DFT results

LaScH$_{6}$ [#166] by PET-OMat-S (machine-learned potential) => cell volume per atom 9 Å³/atom
rock-salt nickel oxide by PET-OMat-S (machine-learned potential) (remark: not the ground state) => longitudinal sound speed in the polycrystalline material 6.763 km s⁻¹, S-wave velocity of the polycrystalline material 3.735 km s⁻¹, θ$_{D}$ from elastic constants 586.4 K; vs measured: longitudinal speed of sound = 6.58 km/s (298 K), transverse speed of sound = 3.65 km/s (298 K), Debye temperature = 579 K (298 K, from elastic constants, sound velocities)
NbO2 [I41/a], -2.4% uniaxial strain along [001], other dimensions held by DFT-PBEsol => strain energy 9.368 meV/atom, uniaxial stress (+ tensile, − compressive) -10.53 GPa
TiAgGa$_{2}$ [#225] by SCAN => magnetic moment 0.3 μB per atom
SnPtS$_{4}$ [#10], ε$_{biax}$ = -0.5% in the (100) plane by GW (G0W0@PBE) => calculated lowest direct band-gap energy E$_{dir}$ 1.796 eV
germanium carbide (GeC) [#8], uniaxial [010] strain of +2.4%, laterally clamped by DFT-PBEsol => density of states within about 0.2 eV of the Fermi energy 0.171 states/eV per atom, strain energy 6.247 meV/atom, uniaxial stress (+ tensile, − compressive) 7.335 GPa
SnSi11 [P-4m2] by GFN1-xTB (tight binding) (remark: without LO-TO splitting) => ω$_{max}$(Γ) 459 1/cm
Ca3SiSe [Imma], -3% biaxial strain in the (001) plane by MACE-MPA-0+D3(BJ) (machine-learned potential) => cell volume per atom 28 Å³/atom
KFe$_{2}$S$_{6}$ [#227], at 8 gigapascals by DFT-PBE (remark: not the ground state) => density of states within about 0.4 eV of the Fermi energy 0.753 states/eV per atom, DOS spin polarization near E$_{F}$ -25.26 %, maximum spin magnetic moment on a single atom 1.277 μB
cubic silver oxide [#224] by DFT (r2SCAN) => cell volume per atom 18 Å³/atom; vs measured: volume = 17.50 Å³/atom (diffraction)
gallium nitride (GaN), ε$_{biax}$ = +2% in the (0001) plane by DFT (LDA) => calculated band gap E$_{g}$ 1.7 eV; vs measured: unstrained GaN (wurtzite, P63mc): band gap = 3.4 eV (optical)
Ge$_{3}$Si$_{7}$ [#160], at 3 gigapascals by rVV10 => calculated lowest direct band-gap energy E$_{dir}$ 0.909 eV